DFT results

With PET-OMat-S (machine-learned potential), we obtain for PtNi3GeSi3 (Pm) a volume of 13.3 Å3/atom. Calculations on W2TiVO8 (Immm) (-2.4% biaxial strain in the (001) plane) with PET-OMat-S (machine-learned potential) (remark: not the ground state; doubtful: it relaxed to a cell whose proportions differ from the given one's by over 8%) yield a volume of 11.1 Å3/atom. Calculations on NdNiGa (Pnma) with DFT (PBE) yield a volume of 19.3 Å3/atom. Calculations on ordered W₀.₅Mo₀.₅STe (P3m1) with DFT-LDA yield a volume of 20.3 Å3/atom. With r2SCAN+D3(BJ), we obtain for YGa4N5 (C2/m) a volume of 10.4 Å3/atom. With PET-OMat-S (machine-learned potential), we obtain for AgAu₂Cu (Fm3̄m) a volume of 16.5 Å3/atom. Calculations on Al₂CoNi (P2/m) with MEAM (force field) yield a volume of 11.9 Å3/atom. Experiment gives unstrained NbN (P-6m2) a volume of 10.44 Å³/atom (diffraction). Calculations on WC-type NbN (P-6m2) (-3% biaxial strain in the (0001) plane) with LAK yield a volume of 10.6 Å3/atom. With CHGNet 0.3.0 (machine-learned potential), we obtain for AsN₂Zr₂ (I4/mmm) (at 2 GPa) a volume of 15.3 Å3/atom. Calculations on N₄Si₂Zr (I4̄2d) with DFT (PBE) yield a volume of 10.7 Å3/atom. Calculations on Ge₂MoNiPd₂ (P4̄m2) (-1.6% biaxial strain parallel to (100)) with DFT (PBEsol) yield a volume of 14.5 Å3/atom. Calculations on S₂Sn (I4̄2d) with PBE+D3(BJ) yield a volume of 26.3 Å3/atom. Experimentally, unstrained HfPtSi (Pnma) has a volume of 15.91 Å³/atom (diffraction). With MS2, we obtain for HfPtSi (F4̄3m) (+1% biaxial strain parallel to (110)) a volume of 18.6 Å3/atom. Calculations on Ca2Cd6SiGe (P4mm) (-1.6% uniaxial strain along [001]) with MACE-MPA-0 (machine-learned potential) yield a volume of 24.5 Å3/atom. With MACE-MPA-0+D3(BJ) (machine-learned potential), we obtain for AlIn₂O₆Sc (R3) (+2.4% biaxial strain parallel to (0001)) a volume of 11.8 Å3/atom. With DFT (PBEsol), we obtain for ordered Sr₀.₅Ca₀.₅Ti₀.₅Zr₀.₅O₃ (F4̄3m) a volume of 12.7 Å3/atom.